Formula; Symmetry; expt.; Functional; Result
wurtzite ZnS; -; "ZnS (F-43m): thermal conductivity = 27 W/(m K) (300 K); ZnS (phase not stated): thermal conductivity = 27 W/(m K) (grade ZnS(m)); ZnS (wurtzite, P63mc): thermal conductivity = 27 W/(m K) (in the basal plane)"; r2SCAN; "Tr(κL)/3 at 300 K 36.08 W/mK; lattice contribution to the thermal conductivity normal to the c axis at 300 K 35.17 W/mK; c-axis lattice thermal conductivity at 300 K 37.91 W/mK; isotropic average of the lattice thermal conductivity tensor at 300 K in the absence of isotopic disorder 40.11 W/mK"
Pt4Pd3Si; I4/mmm; -; HSE06; mean density of states in a window of roughly ±0.2 eV centred on EF 0.729 states/eV per atom